Calculated properties

ordered W0.5Mo0.5Rh3 (P-6m2) was studied in DFT-PBE, where its volume equals 14.3 Å³/atom. SnCu2Ag (F-43m) was studied in PET-OMat-S (machine-learned potential), where its volume equals 16.4 Å³/atom. Within DFT-PBEsol, ordered Sn0.25Si0.75C (Cm) is found to have a volume of 11.6 Å³/atom. Within DFT-PBEsol, Ti3C2Ge (P63/mmc) (-0.75% biaxial strain in the (0001) plane) is found to have a volume of 11.9 Å³/atom. Within DFT-PBEsol, Sr3Hf2SnO9 (P-3m1) (-1.6% biaxial strain in the (0001) plane) is found to have a volume of 13.4 Å³/atom. GeHfO3 (Amm2) was studied in DFT-PBE (remark: doubtful), where its volume equals 14.1 Å³/atom. Within PBE+D3(BJ), Sn2S2SeTe (P3m1) (-2% biaxial strain in the (0001) plane) is found to have a volume of 24.6 Å³/atom. Within AM05, ScP2S4I (P4/mmm) is found to have a volume of 24.1 Å³/atom. Pt (Fm-3m) was studied in DFT-PBE, where its volume equals 15.6 Å³/atom. Measurements on it find a volume of 15.09 Å³/atom (diffraction). Within MACE-MPA-0 (machine-learned potential), ZnAuScO4 (R3m) is found to have a volume of 13.0 Å³/atom. Within PET-MAD-S 1.6 (machine-learned potential), nisbite (nickel diantimonide) (-0.8% biaxial strain parallel to (010)) is found to have a volume of 21.0 Å³/atom. Experimentally, unstrained NiSb2 (Pnnm) has a volume of 19.00 Å³/atom (diffraction). monoclinic KO3Cl was studied in r2SCAN+D4, where its volume equals 16.6 Å³/atom. In experiments on it, the volume is 17.05 Å³/atom (diffraction). Within GFN1-xTB (tight binding), ordered Si0.5Ge0.25Sn0.25 (Cm) is found to have a volume of 24.7 Å³/atom. Li2SnN2 (P-3m1) (+1.5% uniaxial strain along [0001]) was studied in PBE+D3, where its volume equals 10.5 Å³/atom. VWTa2P4 (P3m1) was studied in DFT-PBEsol, where its volume equals 14.6 Å³/atom. Within DFT-PBEsol, Ga2CuAuO4 (P-6m2) (pressure: 9 GPa) is found to have a volume of 10.9 Å³/atom. Within rigid-ion Morse (force field), lithium calcium silicate (I-42m) (pressure: 7.5 GPa) is found to have a volume of 9.8 Å³/atom. As measured, Li2CaSiO4 (I-42m) at ambient pressure has a volume of 10.33 Å³/atom (diffraction). Within PW91, face-centered cubic gold is found to have a volume of 18.2 Å³/atom. Experimentally, Au (Fm-3m) has a volume of 16.88 Å³/atom (293 K, diffraction). Within DFT (r2SCAN), ordered Ge0.75Si0.25 (P2/m) is found to have a volume of 22.0 Å³/atom. Within DFT-PBEsol, corundum-type indium oxide (R-3c) (+0.75% [11-20] uniaxial strain) is found to have a volume of 12.8 Å³/atom. Measurements on unstrained In2O3 (R-3c) find a volume of 12.61 Å³/atom (diffraction). Within rigid-ion Morse (force field), ZrGeSi2O8 (C2/m) (pressure: 8 GPa) is found to have a volume of 9.4 Å³/atom. Within DFT-PBEsol, Al2Ga2AsSb3 (R3m) (-1.5% biaxial strain parallel to (0001)) is found to have a volume of 26.9 Å³/atom. Within DFT (LDA), SnGeSb2Te5 (Cm) (-1% [001] uniaxial strain) is found to have a volume of 30.6 Å³/atom. Within DFT (LDA), ThCr2Si2-type Rh2BaAs2 (I4/mmm) is found to have a volume of 20.2 Å³/atom. Within MACE-MPA-0 (machine-learned potential), TiV4Si3 (I4/mcm) (-2.4% biaxial strain in the (001) plane) is found to have a volume of 13.0 Å³/atom. Within DFT (LDA), GaAlNP (P3m1) (+1% biaxial strain in the (0001) plane) is found to have a volume of 15.0 Å³/atom. Within SevenNet-l3i5 (machine-learned potential), Mo7CrN8 (P3m1) (+1.2% biaxial strain in the (0001) plane) is found to have a volume of 10.2 Å³/atom. InGaNSb (P3m1) (at 1.5 GPa) was studied in PET-MAD-S 1.6 (machine-learned potential), where its volume equals 21.2 Å³/atom. Within PET-MAD-S 1.6+D3(BJ) (machine-learned potential), In3SbS2Se4 (Cm) (+1% [100] uniaxial strain) is found to have a volume of 25.5 Å³/atom. Within DFT-PBEsol, Ge2N2O (Cc) is found to have a volume of 13.5 Å³/atom. In the lab, Ge2N2O (Cmc21) shows a volume of 13.68 Å³/atom (diffraction). Within DFT-PBEsol, hcp palladium (P63/mmc) is found to have a volume of 14.7 Å³/atom. Experiment gives Pd (Fm-3m) a volume of 14.75 Å³/atom (diffraction). Within DFT-PBEsol, Hf2LaNaO6 (P4/mmm) is found to have a volume of 13.3 Å³/atom.